First-principles data

HSE06 hybrid DFT run on Mo3InO9 (P6mm), +2.4% uniaxial strain along [0001] finished: largest local magnetic moment (spin contribution) = 0.357 μB
LDA+U run on calcium chromium sulfide (CaCr₂S₄) (P2/m), collinear up-up-down state finished: largest local magnetic moment (spin contribution) = 2.870 μB, energy relative to the ferromagnetically initialized state = -0.334 meV per Cr atom
HSE06 hybrid DFT run on magnesium manganese oxide (Mg₃MnO₄) (Pmmm) finished: largest local magnetic moment (spin contribution) = 4.348 μB
r2SCAN+rVV10 run on molybdenum vanadium telluride (MoVTe₄) (P3̄m1) finished: largest local magnetic moment (spin contribution) = 1.215 μB
HISS run on UNCl (P4/nmm), +1% uniaxial strain parallel to [001] finished: largest local magnetic moment (spin contribution) = 1.591 μB
HSE12 run on Pr₂Zr₂O₅S₂ (I4/mmm), at 10 GPa finished: largest local magnetic moment (spin contribution) = 1.902 μB
HSE06 hybrid DFT run on silver manganese sulfide (AgMnS₂) (R3m), constrained to the AgMnSe₂ lattice finished: largest local magnetic moment (spin contribution) = 4.211 μB
optB86b-vdW run on CoMn2NbO6 (P1) finished: largest local magnetic moment (spin contribution) = 3.831 μB
HSE06 hybrid DFT run on magnesium vanadium oxide (MgV₂O₄) (I4₁/amd), at 2.5 GPa (remark: doubtful: differences from other cells or methods may come from unequal k-meshes, smearings or other settings) finished: largest local magnetic moment (spin contribution) = 1.481 μB; vs measured: MgV2O4 (I41/amd) at ambient pressure: ordered moment 0.7 μB (for V, neutron diffraction)
r2SCAN meta-GGA run on CsMoSO₆ (P312) finished: largest local magnetic moment (spin contribution) = 0.793 μB
DFT (PBEsol) run on Li₂EuGeS₄ (I4̄2m), under biaxial strain of +1.5% in the (100) plane, other dimensions fixed finished: largest local magnetic moment (spin contribution) = 6.616 μB, total energy per atom referenced to zero strain = 2.497 meV/atom, average in-plane stress (tensile positive) = 1.499 GPa
DFT-LDA run on cesium scandium manganese chloride (CsScMnCl₆) (P312) finished: largest local magnetic moment (spin contribution) = 4.473 μB
PBE+U run on potassium tantalum vanadium oxide (K₂Ta₄V₂O₁₃) (C2/m) finished: largest local magnetic moment (spin contribution) = 2.620 μB
HSE06 hybrid DFT run on cobalt copper oxide (CoCu₂O₃) (Cmmm) (remark: not the ground state; doubtful) finished: largest local magnetic moment (spin contribution) = 2.698 μB
B3LYP run on NdMgPO (R3̄m) finished: largest local magnetic moment (spin contribution) = 2.827 μB
r2SCAN meta-GGA run on double perovskite Ba₂LuRuO₆ finished: largest local magnetic moment (spin contribution) = 2.037 μB; vs measured: ordered moment 2.43 μB (for Ru, with the magnetic form factor of Zr⁺, at 5 K, by neutron diffraction, on a powder)